Computed values

L12 Pt3Al, +0.8% isotropic strain within the (110) plane; LAK; cell volume per atom 15.3 A^3/atom
Cs2PbTe2 in Ibam, no. 72, +2.4% isotropic strain within the (001) plane; DFT-HSE06; cell volume per atom 53.6 A^3/atom
arsenopyrite-type rhodium diantimonide; DFT-PBEsol; cell volume per atom 21.6 A^3/atom; vs measured: volume 21.58 Å³/atom (diffraction)
NiPt in Amm2, no. 38, ε_[001] = +0.5%, uniaxial; CHGNet 0.3.0 (machine-learned potential); cell volume per atom 13.4 A^3/atom